First-principles data

Compound	Space group	System	Functional	Result	measured
ordered CsRbAgP0.5As0.5	Pm	-	DFT (r2SCAN)	lattice constant a 6.529 Å; lattice constant b 6.279 Å; lattice constant c 6.965 Å; density 4.608 g/cm³; mean distance to the nearest neighbour 3.040 Å; β of the conventional cell 106.8 °	-
ScLuB2O6	R-3	-	hybrid DFT (HSE06)	lattice constant a 4.835 Å; lattice constant c 15.81 Å; density 5.253 g/cm³; mean distance to the nearest neighbour 1.537 Å	-
CoRu5Sn6	C2/m	-1.2% biaxial strain in the (001) plane	DFT-PBEsol	lattice constant a 10.74 Å; lattice constant b 8.527 Å; lattice constant c 5.520 Å; density 9.422 g/cm³; mean distance to the nearest neighbour 2.635 Å; shortest distance from Ru to its first shell of neighbours 2.580 Å	-
InNi2	Cmcm	+1.5% [100] uniaxial strain	DFT (r2SCAN)	lattice constant a 3.622 Å; lattice constant b 11.51 Å; lattice constant c 3.904 Å; density 9.479 g/cm³; mean distance to the nearest neighbour 2.558 Å; shortest distance from Ni to its first shell of neighbours 2.556 Å	-
InNbO4	P2/c	+1.6% uniaxial strain along [100]	DFT (r2SCAN)	lattice constant a 4.940 Å; lattice constant b 5.763 Å; lattice constant c 5.129 Å; density 6.182 g/cm³; mean distance to the nearest neighbour 1.957 Å; shortest distance from In to its first shell of neighbours 2.124 Å	InNbO4 (P2/c): a = 4.843, b = 5.771, c = 5.149 Å (powder X-ray diffraction at ambient conditions, on the paper's own axes)
ScBi2SeS3Cl	Cm	+0.75% biaxial strain in the (001) plane	hybrid DFT (HSE06)	lattice constant a 12.78 Å; lattice constant b 3.862 Å; lattice constant c 9.616 Å; density 5.455 g/cm³; mean distance to the nearest neighbour 2.691 Å; shortest distance from Cl to its first shell of neighbours 3.150 Å	-
NdS2	P2_1/c	-	DFT-PBEsol	lattice constant a 7.919 Å; lattice constant b 3.957 Å; lattice constant c 7.857 Å; density 5.622 g/cm³; mean distance to the nearest neighbour 2.573 Å; β of the conventional cell 90.21 °	NdS2 (phase not stated): density 5.36 g/cm³ (x-ray)
Al2Ta4CN	P-31m	-	DFT (r2SCAN)	lattice constant a 5.234 Å; lattice constant c 14.18 Å; density 11.91 g/cm³; mean distance to the nearest neighbour 2.345 Å	-
NiRh2Ru7	P3m1	-	DFT (r2SCAN)	lattice constant a 2.696 Å; lattice constant c 21.12 Å; density 12.14 g/cm³; mean distance to the nearest neighbour 2.602 Å; shortest distance from Rh to its first shell of neighbours 2.580 Å; longest distance from Rh to its first shell of neighbours 2.696 Å	-
SnO	Cmce	at 2 GPa	HSE06+D3	lattice constant a 4.497 Å; lattice constant b 5.086 Å; lattice constant c 11.68 Å; density 6.699 g/cm³; mean distance to the nearest neighbour 2.130 Å; shortest distance from Sn to its first shell of neighbours 2.130 Å	SnO (black tetragonal, P4/nmm) at ambient pressure: density 6.32 g/cm³
ordered Ta2V3Ge0.5Si0.5	P-3m1	-1% biaxial strain parallel to (0001)	DFT (r2SCAN)	lattice constant a 4.897 Å; lattice constant c 8.434 Å; density 10.71 g/cm³; mean distance to the nearest neighbour 2.575 Å; shortest distance from V to its first shell of neighbours 2.379 Å; longest distance from V to its first shell of neighbours 2.577 Å	-
In2GaBNP3	P1	-1% biaxial strain in the (010) plane	hybrid DFT (HSE06)	lattice constant a 5.221 Å; lattice constant b 5.322 Å; lattice constant c 6.062 Å; density 5.034 g/cm³; mean distance to the nearest neighbour 1.951 Å; shortest distance from In to its first shell of neighbours 2.199 Å	-
Ag3PO4	P-43n	-	hybrid DFT (HSE06)	lattice constant a 6.059 Å; density 6.250 g/cm³; mean distance to the nearest neighbour 1.865 Å; shortest distance from O to its first shell of neighbours 1.546 Å; longest distance from O to its first shell of neighbours 1.546 Å	a = 6.01 Å (H2_1, diffraction), density 6.37 g/cm³ (cubic, 298 K)
Nb2MoO8	Cmm2	+3% biaxial strain in the (001) plane	hybrid DFT (HSE06)	lattice constant a 3.871 Å; lattice constant b 21.10 Å; lattice constant c 3.908 Å; density 4.264 g/cm³; mean distance to the nearest neighbour 1.853 Å; shortest distance from O to its first shell of neighbours 1.694 Å	-
ordered Hg0.2Mg0.4Zn0.4Se0.2Te0.8	Cm	-1% biaxial strain parallel to (010)	DFT (r2SCAN)	lattice constant a 35.76 Å; lattice constant b 4.454 Å; lattice constant c 7.607 Å; density 5.326 g/cm³; mean distance to the nearest neighbour 2.644 Å; shortest distance from Mg to its first shell of neighbours 2.544 Å	-
Ag2SiS3	P2_1/c	+2% [010] uniaxial strain	DFT (r2SCAN)	lattice constant a 6.578 Å; lattice constant b 6.782 Å; lattice constant c 13.14 Å; density 4.371 g/cm³; mean distance to the nearest neighbour 2.261 Å; shortest distance from Si to its first shell of neighbours 2.093 Å	unstrained Ag2SiS3 (monoclinic, P21/c): density 4.3988 g/cm³ (calculated from X-ray cell)